Calculated properties

crystal & space group & system & observed & functional & remark & result \\
\hline
MoRh2Zn & P4/mmm & - & - & HSE12+SOC & without LO-TO splitting & highest optical phonon frequency at Γ 253 cm⁻¹ \\
Cu2MgCl4 & P-42m & - & - & DFT-LDA & - & volume per atom 20.2 Å³ per atom \\
Ti3RuCd2 & P4/mmm & - & - & DFT (PBEsol) & - & volume per atom 16.8 Å³ per atom \\
SrCa3S4 & Cmmm & - & - & WC & - & hole eff. mass (directional harmonic avg.) 0.489 mₑ \\
FeAl & Imma & under 6 GPa & FeAl (Pm-3m) at ambient pressure: ordered moment 0 μB (for Fe) & hybrid DFT (HSE06) & doubtful: the cells may differ in a second way, such as a distortion that only some of them made, so their differences needn't come from the stated change & density of states within about 0.2 eV of the Fermi energy 0.269 states/eV per atom; spin polarisation of the electronic states near the Fermi level -31.42 %; highest spin magnetic moment among all atomic sites 2.605 μ_B \\
Hf2SnSe6 & P-3m1 & +0.5% biaxial strain in the (0001) plane & - & HSE06+D3 & - & lowest q = 0 optical phonon frequency ν_opt (minus sign if imaginary) 13.96 cm⁻¹ \\
Co3RhFe2Ga2 & Fmmm & - & - & hybrid DFT (HSE06) & - & E_f -0.46 eV/atom \\
YIr2B2C & I4/mmm & - & - & PET-OMat-S (machine-learned potential) & - & K0 224 GPa \\
PbPo & F-43m & - & - & DFT (r2SCAN) & - & hole eff. mass (directional harmonic avg.) 0.347 mₑ \\
PdNiO2 & R-3m & - & - & WC & - & density of states within about 0.2 eV of the Fermi energy 0.600 states/eV per atom; avg. Fermi velocity vF 3.114 10⁵ m/s \\
ordered Hf0.5Ti0.5SiO4 & C222 & under uniaxial strain of -1.5% in the [010] direction & - & DFT (r2SCAN) & without LO-TO splitting & highest optical phonon frequency at Γ 913 cm⁻¹ \\
BaCaIr2Ge6 & Amm2 & at 9 GPa & - & hybrid DFT (HSE06) & - & calculated band gap Eg 0.00 eV \\
Au4H4SeS3 & Cm & biaxial ε∥ = -2.4%, (100) plane & - & optB88-vdW & - & calculated band gap Eg 1.53 eV \\
CaNa2SiSTe3 & Cm & - & - & hybrid DFT (HSE06) & without LO-TO splitting & highest optical phonon frequency at Γ 505 cm⁻¹ \\
AgGaSiSe4 & I-4 & - & - & PET-MAD-S 1.6 (machine-learned potential) & - & E_f -0.54 eV/atom \\
KMgN3O6 & R3 & - & - & DFT (r2SCAN) & - & volume per atom 12.0 Å³ per atom \\